Q: What does PET-OMat-S (machine-learned potential) give for NiCo2Te4 in Fd-3m?
A: The Hill-averaged shear modulus G_H is 31.09 GPa, the VRH Young's modulus is 83.26 GPa, the stiffness matrix element C11 is 135.8 GPa, the stiffness matrix element C12 is 61.22 GPa, the stiffness matrix element C44 is 27.54 GPa and the Voigt-Reuss-Hill Poisson ratio ν_VRH is 0.339.

Q: What does GGA-PBE give for NaNbS2 in P6_3/mmc (-3.6% equibiaxial strain in (10-10), other strain components zero)?
A: The average nearest-neighbour interatomic distance is 2.531 Å, the shortest Nb–neighbor distance in the first coordination shell is 2.472 Å and the longest center-to-vertex distance in the Nb coordination polyhedron is 2.496 Å.

Q: What does GGA-PBE give for Mn2GaAl2Ge in P4mm?
A: The formation energy is -0.2 eV atom⁻¹.

Q: What does Stillinger-Weber (force field) give for ordered Cd0.25Zn0.75Se0.25Te0.75 in P3m1 (at 3 gigapascals)?
A: The average volume per atom is 27 Å³ per atom.

Q: What does GGA-PBE give for GeHfCSn in R3m?
A: The density of states within about 0.2 eV of the Fermi energy is 0.383 states/eV per atom and the average electron speed at the Fermi level is 7.182 10⁵ m/s.

Task: estimate the PBE+D3(BJ) result for LiCaMg2 in P4/mmm (+3.6% isotropic strain within the (001) plane).
Answer: average volume per atom 25 Å³ per atom

Task: estimate the rev-vdW-DF2 result for SnPbBr4 in P2/m.
Answer: hole effective mass (harmonic mean over directions) 0.933 m0

Task: estimate the r²SCAN result for Pt2SbAs in P-6m2 (remark: doubtful: it includes the strain energy of another functional's geometry).
Answer: formation energy -0.3 eV atom⁻¹

Q: What does GGA-PBE give for ordered Sr0.5Ca0.5ZrO3 in P4/mmm (remark: doubtful)?
A: The hole effective mass (harmonic mean over directions) is 1.253 m0.

Q: What does r²SCAN give for Ba3Fe2Ge4O14 in C2?
A: The max. atomic spin moment m_s is 4.080 μB.

Q: What does HSE give for rhombohedral lanthanum aluminium oxide in R-3c?
A: The calculated electronic band gap is 5.5 eV.
When it is measured, the band gap is 5.6 eV (single crystal, optical measurement).

Q: What does DFT-LDA give for a sheet of InGe2SbS5 (+2.4% biaxial strain in its plane)?
A: The m_e* is 0.24 m0.

Task: estimate the GGA-PBEsol result for Sc2V2NiCu in P4/mmm.
Answer: unit-cell edge length a 2.947 Å, lattice constant c 10.35 Å, volumetric mass density 5.803 g/cc and average nearest-neighbour interatomic distance 2.647 Å

Task: estimate the GGA-PBEsol result for Zn3Se2Te in P6_3mc.
Answer: hole effective mass (harmonic mean over directions) 0.228 m0

Task: estimate the PET-OMAD-S (machine-learned potential) result for Al2NP in P3m1 (+2% isotropic strain within the (11-20) plane).
Answer: average volume per atom 15 Å³ per atom

Q: What does HSE06@PBE give for ordered YIn0.5Ga0.5O3 in P-6m2 (+3% equibiaxial strain in (0001), other strain components zero)?
A: The calculated electronic band gap is 3.6 eV.

Task: estimate the GGA-PBE result for cristobalite-like germanium(IV) selenide in I-42d (uniaxially strained by -2.4% along [100]).
Answer: average volume per atom 29 Å³ per atom

Task: estimate the BLYP result for Co2Pt3PdSi3 in Amm2.
Answer: net magnetization 0.2 μ_B/atom

Q: What does PET-OMat-S (machine-learned potential) give for ordered In0.5Ga0.5Sb0.25As0.75 in R3m?
A: The stiffness matrix element C44 is 20.85 GPa, the Voigt-Reuss-Hill Poisson ratio ν_VRH is 0.282, the estimated Vickers hardness (empirical correlation) is 3.593 GPa, the speed of sound (longitudinal, polycrystalline) is 3.866 km s⁻¹, the transverse sound velocity v_t of the polycrystalline aggregate is 2.130 km s⁻¹ and the Debye temperature (elastic) is 231.9 K.

Task: estimate the GGA-PBEsol result for ordered YSc2.5Ga0.5N4 in P4/mmm (remark: without LO-TO splitting).
Answer: highest Γ-point phonon frequency 631 1/cm

Task: estimate the WC result for ordered W0.75Mo0.25O3 in Pmm2 (-1.6% isotropic strain within the (001) plane).
Answer: average volume per atom 14 Å³ per atom

Task: estimate the GGA-PBEsol result for CoFe in Pmm2.
Answer: average volume per atom 11 Å³ per atom
In experiments on CoFe (Pm-3m), the volume is 11.66 Å³/atom (diffraction).

Task: estimate the GGA-PBEsol result for RuFe2Ni in P4/mmm (uniaxially strained by +1% along [001]).
Answer: average volume per atom 12 Å³ per atom

Task: estimate the r²SCAN result for BAlNP in R3m.
Answer: average volume per atom 12 Å³ per atom